First-principles data

sulvanite (Cu3S4V) by revTPSS -> atomic volume 19.2 Å³/atom [experiment: volume 19.59 Å³/atom (diffraction)]
ClOTi (Pmmn, orthorhombic) by PBE -> atomic volume 18.8 Å³/atom [experiment: volume 17.06 Å³/atom (diffraction)]
beta-Ge3N4 (P6_3/m, hexagonal) by MS2 -> atomic volume 12.4 Å³/atom
zircon-type LuO4P (I4_1/amd, tetragonal) by B3LYP -> atomic volume 11.8 Å³/atom [experiment: volume 11.45 Å³/atom (diffraction)]
CsCl-type BrCs by PBEsol -> atomic volume 38.2 Å³/atom
orthorhombic GaLaO3 (Pnma, orthorhombic) by r2SCAN+rVV10 -> atomic volume 11.7 Å³/atom [experiment: volume 11.74 Å³/atom (diffraction)]
TbVO4 (I41/amd) by LAK -> atomic volume 13.7 Å³/atom [experiment: volume 13.58 Å³/atom (diffraction)]
dolomite (C2CaMgO6) by r2SCAN -> atomic volume 10.6 Å³/atom [experiment: volume 10.67 Å³/atom (diffraction)]
tetragonal scheelite BiVO4 (I41/a) by vdW-DF2 -> atomic volume 13.8 Å³/atom [experiment: BiVO4 (Pbcn): volume 13.44 Å³/atom (diffraction)]
rock-salt AgCl by PBEsol -> atomic volume 20.2 Å³/atom [experiment: volume 21.33 Å³/atom (diffraction)]
rhombohedral Br6Cs4Pb by BLYP -> atomic volume 49.5 Å³/atom [experiment: volume 42.84 Å³/atom (diffraction)]
orthorhombic CoP by MS2 -> atomic volume 11.3 Å³/atom [experiment: volume 11.66 Å³/atom (diffraction)]
CdCsGdSe3 (Cmcm, orthorhombic) by r2SCAN -> atomic volume 32.5 Å³/atom [experiment: volume 31.48 Å³/atom (153 K, diffraction)]
CaMn2O4 (Pbcm, orthorhombic) by AM05 -> atomic volume 10.7 Å³/atom [experiment: volume 10.91 Å³/atom (300 K, diffraction)]
DyNiSb (F-43m, cubic) by PBE -> atomic volume 21.4 Å³/atom [experiment: volume 20.92 Å³/atom (diffraction)]
Au (Fm-3m) by PBE -> atomic volume 18.0 Å³/atom [experiment: volume 16.96 Å³/atom (diffraction)]